Calculated properties

| compound | symmetry | system | method | remark | result | experiment |
|---|---|---|---|---|---|---|
| PtNi intermetallic | R3̄m | - | r2SCAN+rVV10 | - | density of electronic states g(E) within roughly 0.2 eV on either side of the Fermi level 0.614 states/eV per atom; average band velocity magnitude at E_F 5.558 10⁵ m/s; spin polarization near the Fermi level -42.51 %; maximum atom-resolved spin moment 0.977 μB | Ni0.5Pt0.5 (alloy, Fm-3m): ordered moment = 0.28 μB (for Ni, magnetic diffuse neutron scattering) |
| SrCdO2 | P4/mmm | on the lattice of SrCuO2 | HSE12s | - | density of electronic states g(E) within roughly 0.2 eV on either side of the Fermi level 0.116 states/eV per atom | - |
| LaCu2AsP | I4mm | on the lattice of LaRu2AsP | HSE12s+SOC | - | density of electronic states g(E) within roughly 0.2 eV on either side of the Fermi level 0.305 states/eV per atom | - |
| Cu₂Al₃ intermetallic | P3̄m1 | - | rSCAN | - | density of electronic states g(E) within roughly 0.2 eV on either side of the Fermi level 0.212 states/eV per atom | - |
| LaCoIn₅ intermetallic | P4/mmm | - | r2SCAN+rVV10 | - | density of electronic states g(E) within roughly 0.2 eV on either side of the Fermi level 0.367 states/eV per atom | - |
| VS2 | R-3m | -0.8% biaxial strain in the (0001) plane | r2SCAN+D3(BJ) | - | density of electronic states g(E) within roughly 0.2 eV on either side of the Fermi level 0.333 states/eV per atom; average band velocity magnitude at E_F 3.954 10⁵ m/s; spin polarization near the Fermi level -5.87 %; maximum atom-resolved spin moment 0.791 μB; strain-induced change in total energy 11.17 meV/atom; average in-plane stress (tensile positive) -3.771 GPa | - |
| TaNi5 | Cmmm | on the lattice of VNi5 | PBEsol | - | density of electronic states g(E) within roughly 0.2 eV on either side of the Fermi level 0.744 states/eV per atom | - |
| B2 NiMn | - | +3% uniaxial strain parallel to [001] | HSE06 | - | density of electronic states g(E) within roughly 0.2 eV on either side of the Fermi level 0.131 states/eV per atom; spin polarization near the Fermi level 99.99 %; maximum atom-resolved spin moment 4.082 μB; strain-induced change in total energy 3.884 meV/atom; σ (uniaxial, tension positive) 3.882 GPa | - |
| trigonal barium disilicide | P3̄m1 | +1.2% uniaxial strain parallel to [0001] | WC | - | density of electronic states g(E) within roughly 0.2 eV on either side of the Fermi level 0.357 states/eV per atom; average band velocity magnitude at E_F 5.871 10⁵ m/s; strain-induced change in total energy 0.663 meV/atom; σ (uniaxial, tension positive) 0.700 GPa | - |
| 1T-tantalum diselenide | P3̄m1 | +2% uniaxial strain parallel to [11̄00] | rVV10 | - | density of electronic states g(E) within roughly 0.2 eV on either side of the Fermi level 0.586 states/eV per atom; average band velocity magnitude at E_F 4.715 10⁵ m/s; strain-induced change in total energy 3.293 meV/atom; σ (uniaxial, tension positive) 2.170 GPa | - |
| NiAs-type chromium(II) selenide | P6₃/mmc | - | r2SCAN | not the ground state | density of electronic states g(E) within roughly 0.2 eV on either side of the Fermi level 0.356 states/eV per atom; average band velocity magnitude at E_F 3.427 10⁵ m/s; spin polarization near the Fermi level 99.37 %; maximum atom-resolved spin moment 3.857 μB | ordered moment = 2.9 μB (powder, for Cr, in the basal plane, neutron diffraction) |
| Lu₂SiSe | P4/mmm | - | optB88-vdW | - | density of electronic states g(E) within roughly 0.2 eV on either side of the Fermi level 0.197 states/eV per atom; average band velocity magnitude at E_F 5.677 10⁵ m/s | - |
| yttrium nickel silicide YNi₂Si₂ | I4/mmm | +2% biaxial strain parallel to (110), zero out-of-plane strain | OFR2 | - | density of electronic states g(E) within roughly 0.2 eV on either side of the Fermi level 0.642 states/eV per atom; strain-induced change in total energy 11.13 meV/atom; average in-plane stress (tensile positive) 6.030 GPa | - |
| ScCu4In | F-43m | +2.4% uniaxial strain along [001], other dimensions held | BLYP | - | density of electronic states g(E) within roughly 0.2 eV on either side of the Fermi level 0.155 states/eV per atom; strain-induced change in total energy 3.620 meV/atom; σ (uniaxial, tension positive) 3.063 GPa | - |
| hafnium palladium germanide HfPdGe | P6̄m2 | - | WC | - | density of electronic states g(E) within roughly 0.2 eV on either side of the Fermi level 0.372 states/eV per atom; average band velocity magnitude at E_F 5.647 10⁵ m/s | - |
| lithium peroxide | P4₂/mmc | at the lattice parameters of AgO | SCAN+rVV10 | - | density of electronic states g(E) within roughly 0.2 eV on either side of the Fermi level 1.270 states/eV per atom; average band velocity magnitude at E_F 2.235 10⁵ m/s | - |
| HfVGa intermetallic | P4/nmm | - | r2SCAN | - | density of electronic states g(E) within roughly 0.2 eV on either side of the Fermi level 0.803 states/eV per atom; Drude plasma energy ħω_p averaged over directions 4.476 eV; ω_p (basal plane) 5.032 eV; ω_p ∥ c 3.080 eV; (ρλ)_avg over directions 9.982 10⁻¹⁶ Ω m²; product of resistivity and electron mean free path in the ab plane 7.944 10⁻¹⁶ Ω m² | - |
| NbAu₆Ga intermetallic | P4/mmm | - | LDA | - | density of electronic states g(E) within roughly 0.2 eV on either side of the Fermi level 0.758 states/eV per atom | - |
| V₂MoCr intermetallic | F4̄3m | (001) biaxial strain, ε = +3% | MS1 | - | density of electronic states g(E) within roughly 0.2 eV on either side of the Fermi level 0.928 states/eV per atom; average band velocity magnitude at E_F 4.638 10⁵ m/s; strain-induced change in total energy 29.15 meV/atom; average in-plane stress (tensile positive) 11.09 GPa | - |
| CoGeSi | F4̄3m | - | LDA | - | density of electronic states g(E) within roughly 0.2 eV on either side of the Fermi level 0.419 states/eV per atom; average band velocity magnitude at E_F 6.654 10⁵ m/s; G_VRH 54.61 GPa; VRH-averaged elastic modulus E 147.1 GPa; elastic stiffness constant C11 218.7 GPa; elastic stiffness constant C12 131.2 GPa | - |
| lead cadmium tin antimonide PbCdSn₂Sb₄ | I4̄ | (001) biaxial strain, ε = +0.8% | HSE06 | - | density of electronic states g(E) within roughly 0.2 eV on either side of the Fermi level 0.169 states/eV per atom; strain-induced change in total energy 0.520 meV/atom; average in-plane stress (tensile positive) 0.272 GPa | - |
| Hf₂Al intermetallic | P6̄2m | at the lattice parameters of Ti₂Al | LDA | - | density of electronic states g(E) within roughly 0.2 eV on either side of the Fermi level 0.718 states/eV per atom | - |
| V₂Pt₃Zn intermetallic | P4/mmm | - | LDA | - | density of electronic states g(E) within roughly 0.2 eV on either side of the Fermi level 0.588 states/eV per atom; G_VRH 129.7 GPa; VRH-averaged elastic modulus E 334.4 GPa; elastic stiffness constant C11 525.2 GPa; elastic stiffness constant C12 101.1 GPa; elastic stiffness constant C13 187.1 GPa | - |
| MgTi₂Rh₃ intermetallic | P4/mmm | - | HSE06 | - | density of electronic states g(E) within roughly 0.2 eV on either side of the Fermi level 0.497 states/eV per atom | - |